Calculated properties

Compound	Symmetry	Functional	Result	measured
sulvanite copper niobium selenide	-	DFT-PBEsol	lattice constant a 5.600 Å; density 5.667 g/cm³; mean distance to the nearest neighbour 2.433 Å	a = 5.638 Å (X-ray diffraction)
rock-salt potassium chloride	Fm3̄m	DFT (LDA)	shear modulus (Hill average) 11.86 GPa; Young's modulus (Hill average) 30.63 GPa; elastic constant C11 60.04 GPa; elastic constant C12 6.73 GPa; elastic constant C44 6.41 GPa	shear modulus 9.59 GPa (rock salt, single crystal, 298 K, Hill average of single-crystal elastic constants, ultrasonic pulse), Young's modulus 25 GPa (cubic, polycrystal, 293 K), C11 40.5 GPa (sylvite, single crystal, 298 K), C12 6.9 GPa (295 K), C44 6.31 GPa (cubic, single crystal, 298 K)